First-principles data

* chalcopyrite-type zinc silicon phosphide: PBE0 isotropic shear modulus 58.4 GPa, isotropic Young's modulus 145 GPa, isotropic Poisson's ratio 0.241, elastic constant C11 148 GPa, elastic constant C12 62.1 GPa, elastic constant C13 68.3 GPa
* ZrGeO4 (zirconium germanate) (I41/a): BLYP isotropic shear modulus 81.1 GPa, isotropic Young's modulus 213 GPa, isotropic Poisson's ratio 0.310, elastic constant C11 362 GPa, elastic constant C12 151 GPa, elastic constant C13 114 GPa
* Bi2Ge3O9 (P63/m): r2SCAN meta-GGA isotropic shear modulus 34.9 GPa, isotropic Young's modulus 84.9 GPa, isotropic Poisson's ratio 0.216, elastic constant C11 110 GPa, elastic constant C12 16.4 GPa, elastic constant C13 30.3 GPa
* cubic perovskite strontium germanate: DFT (PBEsol) isotropic shear modulus 128 GPa, isotropic Young's modulus 311 GPa, isotropic Poisson's ratio 0.213, elastic constant C11 317 GPa, elastic constant C12 112 GPa, elastic constant C13 112 GPa
* CsMnBr3 (cesium manganese bromide) (P63/mmc): r2SCAN meta-GGA isotropic shear modulus 6.70 GPa, isotropic Young's modulus 17.5 GPa, isotropic Poisson's ratio 0.304, elastic constant C12 9.3 GPa, elastic constant C13 5.2 GPa, elastic constant C33 40.8 GPa [lab value: C33 = 39.3 GPa (single crystal, 298 K, ultrasonic phase comparison)]
* zircon-type terbium vanadate: B3LYP isotropic shear modulus 52.5 GPa, isotropic Young's modulus 139 GPa, isotropic Poisson's ratio 0.324, elastic constant C11 238 GPa, elastic constant C12 42.2 GPa, elastic constant C13 84.3 GPa [lab value: C11 = 240 GPa, C12 = 55 GPa]
* gamma-copper(I) bromide (F-43m): DFT (PBE) isotropic shear modulus 12.2 GPa, isotropic Young's modulus 33.5 GPa, isotropic Poisson's ratio 0.370, elastic constant C11 52.0 GPa, elastic constant C12 38.5 GPa, elastic constant C13 38.5 GPa [lab value: C11 = 43.5 GPa, C12 = 34.9 GPa]
* Pd (Fm-3m): revTPSS isotropic shear modulus 58.1 GPa, isotropic Young's modulus 159 GPa, isotropic Poisson's ratio 0.369, elastic constant C11 242 GPa, elastic constant C12 183 GPa, elastic constant C13 183 GPa [lab value: shear modulus = 48 GPa (fcc, 293 K), Young's modulus = 117 GPa (cold worked), Poisson's ratio = 0.39 (fcc, 298 K, annealed), C11 = 227.1 GPa (fcc, 298 K), C12 = 175.2 GPa (280 K)]
* Ca3Cr2Si3O12 garnet: PBE+D3 isotropic shear modulus 88.0 GPa, isotropic Young's modulus 221 GPa, isotropic Poisson's ratio 0.257, elastic constant C11 289 GPa, elastic constant C12 82.7 GPa, elastic constant C13 82.7 GPa [lab value: shear modulus = 92 GPa (uvarovite garnet), C11 = 304 GPa (uvarovite, garnet, single crystal, 298 K), C12 = 91 GPa (uvarovite, garnet, single crystal, 298 K)]
* arcanite (potassium sulfate): vdW-DF-cx isotropic shear modulus 17.4 GPa, isotropic Young's modulus 43.6 GPa, isotropic Poisson's ratio 0.255, elastic constant C11 56.0 GPa, elastic constant C12 19.4 GPa, elastic constant C13 17.9 GPa [lab value: shear modulus = 17.4 GPa, Young's modulus = 44.1 GPa, Poisson's ratio = 0.27]
* orthorhombic beryllium silicon nitride: DFT (PBE) isotropic shear modulus 173 GPa, isotropic Young's modulus 411 GPa, isotropic Poisson's ratio 0.189, elastic constant C11 488 GPa, elastic constant C12 117 GPa, elastic constant C13 76.5 GPa
* filled skutterudite CeFe4P12: rVV10 isotropic shear modulus 125 GPa, isotropic Young's modulus 291 GPa, isotropic Poisson's ratio 0.163, elastic constant C11 321 GPa, elastic constant C12 55.4 GPa, elastic constant C13 55.4 GPa